Simulation summary

Zn2Cd3STe4 (Cm, no. 8), -1.2% biaxial strain in the (010) plane by HSE06 -> computed energy gap 1.7 eV
P2SSe2 (R-3m, no. 166), on the lattice of As2SSe2 by HSE06+D3 -> computed energy gap 0.4 eV
Y2AgAuTe (P-6m2) by HSE06 -> computed energy gap 0.0 eV
α-tin monosulfide (Pnma, no. 62), +1% biaxial strain in the (100) plane by HSE06 (remark: doubtful: the result may owe much to the strain of another method's geometry) -> computed energy gap 1.5 eV [observed: unstrained SnS (alpha-SnS, orthorhombic Pnma): band gap 1.05 eV]
dimanganese phosphide (P4/nmm, no. 129), on the lattice of Mn2As by optB88-vdW+SOC -> computed energy gap 0.0 eV [observed: unstrained Mn2P (P-62m): band gap 0 eV (a metal, no gap)]
Al2Si2SO5 (Cm, no. 8) by vdW-DF3-opt1 -> computed energy gap 4.4 eV
Cu9Sn2Rh (Immm) by SG4 -> computed energy gap 0.0 eV
francium potassium fluoride (FrKF2) (R-3m, no. 166), -3.6% biaxial strain in the (0001) plane by HSE06 -> computed energy gap 7.0 eV
francium copper bromide (Fr2CuBr5) (P4/mmm, no. 123) by HSE06 (remark: doubtful: it relaxed to a cell whose proportions differ from the given one's by over 8%) -> computed energy gap 0.5 eV
weberite-type TaY3O7 (C2221, no. 20) by r2SCAN+rVV10 -> computed energy gap 4.1 eV
TaAlSn intermetallic (Imma, no. 74) by WC -> computed energy gap 0.0 eV
wolframite indium niobate, +3% shear strain between [100] and [010] by HSE06 -> computed energy gap 4.9 eV
MnAl2Te4 (I-42m), +3.38% shear strain between [001] and [110] by evGW0@r2SCAN -> computed energy gap 2.6 eV
scandium indium aluminum nitride (Sc2InAlN4) (Cm, no. 8) by GW (G0W0 from HSE06) -> computed energy gap 2.7 eV
YAgGa2Al intermetallic (F222, no. 22) by WC -> computed energy gap 0.0 eV
tin silicide (SnSi3) (Pmmn, no. 59), -4.5% uniaxial strain along [010] by CAM-B3LYP -> computed energy gap 3.3 eV